First-principles data

At the HSE06 level, MnAl2HfO6 (R3) (remark: not the ground state) shows a Voigt–Reuss–Hill shear modulus of 99.46 GPa, a VRH Young's modulus of 253.9 GPa, a C11 of 388.2 GPa, a C12 of 176.9 GPa, a C13 of 92.84 GPa and a C33 of 263.1 GPa. At the DD-RSH-CAM level, Ba2BiTaO6 (R-3) (at 4 GPa) shows a theoretical E_gap of 4.09 eV. Experiment gives Ba2BiTaO6 (R-3) a band gap of 3.2 eV (film, 40 nm, optical absorption). At the r2SCAN+rVV10 level, intermetallic NiPdIn2 (Pmm2) ((001) in-plane biaxial strain of -0.5%) shows a theoretical E_gap of 0.00 eV. At the PBEsol level, CeAu4ZnGa (I-4m2) shows a theoretical E_gap of 0.00 eV.